Computed values

BeSiCTe, free-standing 2D crystal | RPBE+D3+SOC | density of states within about 0.2 eV of the Fermi level: 0.100 states/eV per atom
TiWVC₂ (R3m, no. 160) | SCAN | density of states within about 0.2 eV of the Fermi level: 0.417 states/eV per atom
FeCoPtNi (Pmmm, no. 47) | DFT-PBEsol | density of states within about 0.2 eV of the Fermi level: 0.717 states/eV per atom | spin polarisation near the Fermi level: -42.48 % | largest spin moment on one atom: 2.830 μB
Be₄MnZn (F4̄3m, no. 216) | PW91 | density of states within about 0.2 eV of the Fermi level: 0.329 states/eV per atom | spin polarisation near the Fermi level: -62.12 % | largest spin moment on one atom: 2.551 μB
WC-type NbN, +3% uniaxial strain along [1-100], other dimensions held | PBE+SOC | density of states within about 0.2 eV of the Fermi level: 0.117 states/eV per atom
Ba₂SnPbO₆ (P4/mmm, no. 123) | DFT-PBE (remark: doubtful) | density of states within about 0.2 eV of the Fermi level: 0.085 states/eV per atom
Ag (Fm3̄m, no. 225) | DFT-PBEsol | density of states within about 0.2 eV of the Fermi level: 0.262 states/eV per atom | mean Fermi velocity: 14.19 10⁵ m/s | shear modulus (Hill average): 36.09 GPa | Young's modulus (Hill average): 98.38 GPa | Poisson's ratio (Hill average): 0.363 | longitudinal speed of sound in a polycrystal: 3.949 km/s [experiment: shear modulus 29 GPa (fcc), Young's modulus 76 GPa (fcc), Poisson's ratio 0.38 (298 K), longitudinal speed of sound 3.65 km/s (polycrystal, 295 K)]
TiMoSe₂Te₂ (P6̄m2, no. 187), on the lattice of WMoSe2Te2 | LAK | density of states within about 0.2 eV of the Fermi level: 0.436 states/eV per atom
Au₃CuSn₄ (C2/m, no. 12), -1% biaxial strain in the (001) plane | DFT (LDA) | density of states within about 0.2 eV of the Fermi level: 0.317 states/eV per atom | energy relative to the unstrained cell: 1.785 meV/atom | mean in-plane stress, positive in tension: -1.436 GPa
NiMo₂ (P3̄m1, no. 164), on the lattice of NiAl2 | DFT-PBEsol | density of states within about 0.2 eV of the Fermi level: 1.144 states/eV per atom | Drude plasma energy (mean over directions): 5.811 eV | Drude plasma energy (in the basal plane): 6.360 eV | Drude plasma energy (along c): 4.519 eV | resistivity times mean free path, ρλ (mean over directions): 6.513 10⁻¹⁶ Ω m² | resistivity times mean free path, ρλ (in the basal plane): 5.632 10⁻¹⁶ Ω m²
V₂CO (R3̄m, no. 166), -3% biaxial strain in the (0001) plane | DFT-PBEsol | density of states within about 0.2 eV of the Fermi level: 0.553 states/eV per atom | mean Fermi velocity: 3.947 10⁵ m/s | energy relative to the unstrained cell: 27.53 meV/atom | mean in-plane stress, positive in tension: -16.75 GPa
V3PdCu3Mg (P4mm), -2.4% biaxial strain in the (001) plane | DFT (LDA) (remark: doubtful: the average over energy may be far from the value at the Fermi level itself, and can even change the other way) | density of states within about 0.2 eV of the Fermi level: 0.632 states/eV per atom
TaW3 (Pm-3n), -1% biaxial strain in the (110) plane | DFT-r2SCAN | density of states within about 0.2 eV of the Fermi level: 0.643 states/eV per atom
Pd2SeTe, sheet, on the lattice of Ni2SeTe | DFT-r2SCAN | density of states within about 0.2 eV of the Fermi level: 0.750 states/eV per atom
body-centered cubic Ta | RPBE | density of states within about 0.2 eV of the Fermi level: 1.360 states/eV per atom | mean Fermi velocity: 5.783 10⁵ m/s
Fe₃Co (P4/mmm, no. 123) | DFT-PBE | density of states within about 0.2 eV of the Fermi level: 0.508 states/eV per atom | mean Fermi velocity: 4.167 10⁵ m/s | spin polarisation near the Fermi level: -15.90 % | largest spin moment on one atom: 2.665 μB
rock-salt ScN | PBE+SOC | density of states within about 0.2 eV of the Fermi level: 0.020 states/eV per atom
W₂Ir₃Co₃ (Amm2, no. 38) | TPSS | density of states within about 0.2 eV of the Fermi level: 0.561 states/eV per atom | spin polarisation near the Fermi level: -2.88 % | largest spin moment on one atom: 0.790 μB
NbPt₂SeTe₅ (P3m1, no. 156) | DFT (LDA) | density of states within about 0.2 eV of the Fermi level: 0.553 states/eV per atom
TiC (P3m1, no. 156) | vdW-DF-cx | density of states within about 0.2 eV of the Fermi level: 0.506 states/eV per atom
CoNi₃Si₄ (Pm, no. 6) | DFT (LDA) | density of states within about 0.2 eV of the Fermi level: 0.291 states/eV per atom
VMnB4 (Pmmm), +1.2% biaxial strain in the (100) plane | DFT-PBE | density of states within about 0.2 eV of the Fermi level: 0.438 states/eV per atom | spin polarisation near the Fermi level: 10.51 % | largest spin moment on one atom: 1.748 μB | energy relative to the unstrained cell: 3.938 meV/atom | mean in-plane stress, positive in tension: 6.920 GPa
NbMoCo₆ (P6̄m2, no. 187) | r2SCAN+rVV10 | density of states within about 0.2 eV of the Fermi level: 0.941 states/eV per atom
Mn₂Co₃Pt₃ (Pmm2, no. 25) | DFT-r2SCAN (remark: doubtful: it relaxed to a cell whose proportions differ from the given one's by over 8%) | density of states within about 0.2 eV of the Fermi level: 0.544 states/eV per atom | spin polarisation near the Fermi level: -40.85 % | largest spin moment on one atom: 3.838 μB
fluorite-type CoSi2 (Fm-3m), -1.5% biaxial strain in the (001) plane | DFT-PBEsol | density of states within about 0.2 eV of the Fermi level: 0.341 states/eV per atom | mean Fermi velocity: 7.432 10⁵ m/s | energy relative to the unstrained cell: 4.042 meV/atom | mean in-plane stress, positive in tension: -3.374 GPa
ordered In₁.₅Al₀.₅NP (P3m1, no. 156), on the lattice of Ga3AlN2P2 | DFT-PBE | density of states within about 0.2 eV of the Fermi level: 0.114 states/eV per atom
MgAl (R3̄m, no. 166) | PW91 | density of states within about 0.2 eV of the Fermi level: 0.415 states/eV per atom
ordered VS₁.₅Se₀.₅, free-standing 2D crystal, on the lattice of Sn2S3Se | DFT (LDA) | density of states within about 0.2 eV of the Fermi level: 0.679 states/eV per atom | spin polarisation near the Fermi level: 97.69 % | largest spin moment on one atom: 1.175 μB
ScFeGe (P6̄2m, no. 189) | DFT-PBEsol | density of states within about 0.2 eV of the Fermi level: 1.074 states/eV per atom | spin polarisation near the Fermi level: -52.09 % | largest spin moment on one atom: 1.668 μB [experiment: ordered moment 0.53 μB (for Fe, at 4 K, by neutron diffraction, on a single crystal)]
Ni3Al2 (P4/mmm), +2.25% biaxial strain in the (001) plane, other dimensions held | DFT-PBE | density of states within about 0.2 eV of the Fermi level: 0.704 states/eV per atom | spin polarisation near the Fermi level: -13.09 %
KHg (P1̄, no. 2), +3% biaxial strain in the (001) plane | DFT-PBEsol | density of states within about 0.2 eV of the Fermi level: 0.471 states/eV per atom | energy relative to the unstrained cell: 3.600 meV/atom | mean in-plane stress, positive in tension: 0.515 GPa
Ti2SeS (Imm2), +1.5% biaxial strain in the (100) plane | DFT-PBE (remark: doubtful) | density of states within about 0.2 eV of the Fermi level: 0.205 states/eV per atom